Computed values

r2SCAN meta-GGA run on CrSeBr (P4_2/mmc, No. 131) (remark: the magnetic order is undecided) finished: maximum local magnetic moment = 2.95 μ_B, saturation magnetic polarisation J_s = 0.49 T, magnetic energy difference ΔE = E_other − E_FM (lowest-energy other order) = 0.0 meV per magnetic atom
DFT (PBEsol) run on Ru2YbP2 (I4/mmm, No. 139) finished: electron-phonon resistivity at room temperature along the direction of highest conductivity = 7.05 micro-ohm cm, electrical resistivity anisotropy ratio (max/min) = 1.99, phonon contribution to the electrical resistivity at 77 K (Ziman formula) = 1.30 micro-ohm cm, temperature coefficient of resistivity (TCR) due to electron-phonon scattering at room temperature = 0.39 % per K, τ_Drude(300 K) = 30.5 fs, PBEsol plasma energy = 3.90 eV
r2SCAN meta-GGA run on AlLaH6 (R-3, No. 148) finished: net magnetic moment μ = 0.00 μB per atom
r2SCAN meta-GGA run on VTaO5 (Cmcm, No. 63) finished: ΔE_f = -2.83 eV per atom
r2SCAN meta-GGA run on Sn2Rb2O3 (R-3m, No. 166) finished: net magnetic moment μ = 0.00 μB per atom
r²SCAN+rVV10 run on ZrO2 (Pnma, No. 62) finished: D_calc = 5.76 g/cm³, cohesive energy E_c = 7.67 eV per atom; vs expt.: ZrO2 (phase not stated): density = 5850 kg/m³, cohesive energy = 7.7 eV per atom (heat of atomization, solid oxide)
r²SCAN+rVV10 run on Cd2SiTe4 (I-4) finished: V/N = 32.3 Å^3/atom
the Bethe-Salpeter equation (on r²SCAN's bands) run on GaSbH2Cl2 (Imm2, No. 44) finished: lowest singlet exciton binding energy from the Bethe–Salpeter equation = 0.742 eV, energy offset ΔE of the lowest optically bright exciton from the lowest singlet state = 0.000 meV, total oscillator strength of the first bright excitonic transition = 5.19 per nm³, first bright exciton's oscillator strength in its most strongly absorbed polarisation = 15.6 per nm³, exciton singlet–triplet splitting = 191.0 meV
a calculation of effective masses (r²SCAN on HSE06's structure, without spin-orbit coupling) run on In2ZrB2O6 (R-3, No. 148) finished: hole effective mass in the lightest direction = 3.12 m₀, highest hole effective mass in any crystal direction = 5.18 m₀, splitting between the top two valence bands at the VBM = 2.29 eV, minimum CB to CB+1 separation ΔE_min around the CBM = 0.83 eV, minimum splitting between the top two valence bands near the VBM = 1.90 eV, magnitude of the exchange splitting of the conduction band edge = 0.00 eV
r2SCAN meta-GGA run on W2TbNaO8 (P1, No. 1) finished: high-frequency dielectric constant = 4.00, frequency of the lowest Γ-point optical mode = 80 cm⁻¹, highest zone-centre vibrational frequency including the LO shift = 945 cm⁻¹, mean polar phonon frequency = 173 cm⁻¹
DFT (PBEsol) run on PtCaGe (P-6m2, No. 187) finished: V/N = 20.3 Å^3/atom; vs expt.: PtCaGe (Pnma): volume = 19.59 Å³/atom (diffraction)
r2SCAN meta-GGA run on MnTcTa2 (Fm-3m, No. 225) finished: D_calc = 14.16 g/cm³, decomposition energy (negative if stable) = 33 meV/atom, cohesive energy E_c = 6.67 eV per atom, density of states at the Fermi level = 0.26 per eV per atom
r2SCAN meta-GGA run on Al2Ga3SiSb4 (C2, No. 5) finished: V/N = 27.6 Å^3/atom
phonons alone in PBEsol, at 300 K run on SnAuTh (Imm2, No. 44) finished: electron mean free path λ (300 K) = 7.8 nm
a thermal average over PBEsol's bands (fitted to HSE06's, with spin-orbit coupling) run on zinc-blende ZnS (F-43m, No. 216) finished: m*_h,cond (HSE06 bands) = 0.884 m₀
a calculation of effective masses (r²SCAN on HSE06's structure, without spin-orbit coupling) run on B1 ZnO finished: r2SCAN-calculated average m_h* = 0.95 m₀, electron effective mass for density of states calculations = 0.22 m₀, lightest principal electron mass = 0.22 m₀, effective electron mass m_n* in the direction of largest mass = 0.22 m₀, CB to CB+1 separation ΔE at the CBM k-point = 5.00 eV, hole density-of-states effective mass = 9.13 m₀; vs expt.: ZnO (P63mc): electron mass = 0.24 mₑ; ZnO (wurtzite, P63mc): hole mass = 0.59 m_e (single value)